First-principles data

Q: What does revPBE give for As₂EuIn₂ (space group P6₃/mmc)?
A: The lattice constant a is 4.320 Å and the lattice constant c is 18.177 Å.
In the lab, it shows a = 4.207, c = 17.889 Å (90 K, diffraction).